Computed values

HSE06 run on SrPb3V2O8 (Amm2) finished: maximum spin magnetic moment on a single atom = 0.960 μ_B
rigid-ion Morse (force field) run on SrZn2O3 (Immm, #71) finished: Hill shear modulus = 59.78 GPa, Hill-averaged Young's modulus = 154.6 GPa, Poisson's ratio (Voigt–Reuss–Hill average) = 0.293, polycrystalline longitudinal elastic wave velocity vl = 5.785 km/s, isotropic aggregate VS = 3.129 km/s, θD^el = 453.2 K
r2SCAN run on ordered Sb2S0.5Se2.5 (C2/m, #12) finished: volume per atom = 29.2 Å3/atom
r2SCAN run on Y2NP (P4/nmm, #129), external pressure of 2 GPa finished: density of states within about 0.2 eV of the Fermi energy = 0.044 states/eV per atom
PET-OMat-S+D3(BJ) (machine-learned potential) run on NaAcPb2S4 (Cmme, #67) finished: E_f = -1.24 eV per atom
PET-OMat-S (machine-learned potential) run on Pt5Ni2Si2Ge2 (P3m1) finished: volume per atom = 15.5 Å3/atom
HSE06 run on CuAgCdSiSe2Te2 (C2, #5) finished: calculated band-gap energy = 1.09 eV
RPA@r2SCAN run on W2CoNi2Si4 (P3m1, #156) finished: E_f = 0.09 eV per atom
r2SCAN run on ordered V2In0.5Al0.5C (P-6m2, #187) finished: volume per atom = 12.6 Å3/atom
vdW-DF-cx run on TaSeS (R-3m) finished: density of states within about 0.4 eV of the Fermi energy = 0.478 states/eV per atom
PBEsol run on NaLaRuH6 (F-43m) (remark: without LO-TO splitting) finished: ω_max(Γ) = 1796 1/cm
optPBE-vdW run on CoPt2 (I41/amd, #141), NM calculation finished: density of states within about 0.4 eV of the Fermi energy = 2.008 states/eV per atom
r2SCAN+D3(BJ)-ATM run on C6H4Br2O2Se (Pc, #7) finished: volume per atom = 14.0 Å3/atom [lab value: volume 13.96 Å³/atom (120 K, diffraction)]
PBEsol run on Ti6NbAl5 (P2/m) finished: volume per atom = 16.0 Å3/atom
MACE-MPA-0 (machine-learned potential) run on CdTeO4 (Pmn21, #31) finished: lowest ω_opt(Γ) (< 0 if imaginary) = 21.90 1/cm
PBE0@PBE run on double perovskite Sr2AlSbO6 finished: calculated Eg (direct) = 4.768 eV
PBEsol run on Zr2Ru3PtSi2Ge (Amm2) (remark: doubtful: the average over energy may be far from the value at the Fermi level itself, and can even change the other way) finished: density of states within about 0.2 eV of the Fermi energy = 0.598 states/eV per atom
BLYP run on Cu2Au6In (Immm, #71) finished: density of states within about 0.2 eV of the Fermi energy = 0.288 states/eV per atom
MACE-MPA-0+D3(BJ) (machine-learned potential) run on Zn2OCl2 (Fddd, #70), uniaxially strained by +1% along [001] finished: volume per atom = 17.1 Å3/atom
SevenNet-0 (machine-learned potential) run on ordered Cs2.5K0.5Bi (P-6m2, #187) finished: elastic stiffness coefficient c44 = 3.92 GPa, Poisson's ratio (Voigt–Reuss–Hill average) = 0.307, polycrystalline longitudinal elastic wave velocity vl = 2.006 km/s, isotropic aggregate VS = 1.059 km/s, θD^el = 92.26 K
PBEsol run on BaSrIrMg (R3m, #160) finished: density of states within about 0.2 eV of the Fermi energy = 0.781 states/eV per atom
HSE06 run on ordered Si0.5Sn0.5 (P-3m1, #164), uniaxially strained by -2% along [11-20] finished: volume per atom = 26.7 Å3/atom
r2SCAN run on Y2Ru3Cu (R-3m), +2.4% biaxial strain in the (0001) plane finished: volume per atom = 17.8 Å3/atom
PET-OMat-S (machine-learned potential) run on Y5Cu4Al (P4/mmm, #123) finished: elastic stiffness coefficient c44 = 38.96 GPa, Poisson's ratio (Voigt–Reuss–Hill average) = 0.294, polycrystalline longitudinal elastic wave velocity vl = 4.423 km/s, isotropic aggregate VS = 2.389 km/s, θD^el = 285.7 K